{"compound": "Bi2Se3", "system": "point defect Sb_Se (3-fold site) in a sheet, 8.33% Sb-doped", "method": "WC", "remark": "doubtful", "E_vac − E_F [eV]": 5.54}
{"compound": "LuLa3O6", "space_group": "R-3, rhombohedral", "method": "revPBE", "remark": "doubtful: it includes the strain energy of another functional's geometry", "enthalpy of formation [eV atom⁻¹]": -3.36}
{"compound": "B3P2Sb(11-20)", "space_group": "P3m1, trigonal", "system": "d_slab = 6.8 Å", "method": "DFT (LDA)", "remark": "doubtful: it includes the strain energy of another functional's geometry", "surface energy per unit area [J m-2]": 1.61}
{"compound": "Pd3NiMn2Ge3", "space_group": "Amm2, orthorhombic", "method": "DFT-PBEsol", "cell volume per atom [Å3/atom]": 13.9}
{"compound": "AlBAs2", "space_group": "P-4m2, tetragonal", "method": "PW91", "remark": "doubtful: it includes the strain energy of another functional's geometry", "alloy formation enthalpy from the F-43m parent compounds BAs and AlAs [meV atom⁻¹]": 217.0}
{"compound": "Y2C", "system": "film with its surfaces parallel to the (11-20) planes, ≈7 Å thick, Y → La substitution at the outermost Y sites", "method": "DFT-r2SCAN", "E_vac − E_F [eV]": 2.39}
{"compound": "Nb2TaCN2", "space_group": "Imm2, orthorhombic", "method": "DFT-PBEsol", "DOS near E_F (about ±0.2 eV) [states/eV per atom]": 0.365}
{"compound": "TaSi4C5", "space_group": "R3m, rhombohedral", "system": "point defect Va_C^{0} (site 2 of 5), supercell size: 40 atoms", "method": "DFT-PBEsol", "mean outward displacement of first-shell atoms from the defect site [Å]": -0.149, "max. displacement of host atoms [Å]": 0.186}
{"compound": "B2O3", "space_group": "R-3c, rhombohedral", "system": "isolated sheet, 2-layer stack", "method": "HSE06@PBE", "IP [eV]": 8.70}
{"compound": "CdO", "system": "film with its surfaces parallel to the (001) planes, ≈12 Å thick, Cd → Sr substitution at the outermost Cd sites", "method": "DFT-r2SCAN", "CBM depth below vacuum [eV]": 1.93}
{"compound": "ordered W0.5Mo0.5Se2", "space_group": "P-6m2, hexagonal", "system": "point defect Se_Mo^{0}, supercell size: 24 atoms", "method": "HSE03", "calculated widest band gap in the vicinity of the Fermi level [eV]": 0.336, "calculated HOMO-LUMO gap [eV]": 0.000, "measured": "W0.5Mo0.5Se2 (monolayer, P63/mmc): optical gap = 1.65 eV (monolayer, 12 K, photoluminescence)"}
{"compound": "Al5NiPt2Ru2", "space_group": "P4mm, tetragonal", "system": "point defect Va_Ru^{0} (next to 8 Al, 1 Pt and 5 Ru), supercell size: 40 atoms", "method": "DFT-r2SCAN", "DOS near E_F (about ±0.4 eV) [states/eV per atom]": 0.345}